DFT results

Pt2SSe2Te in #8, (010)-oriented surface, 7.6 Å film by DFT (PBE) → electron work function 5.00 eV
carbon (C) in #166, atomically thin sheet, 3 layers by DFT-LDA → electron work function 4.53 eV; vs expt.: C (graphene, P63/mmc): work function 4.31 eV (monolayer, film, 300 K, scanning Kelvin probe microscopy with gold-calibrated tip)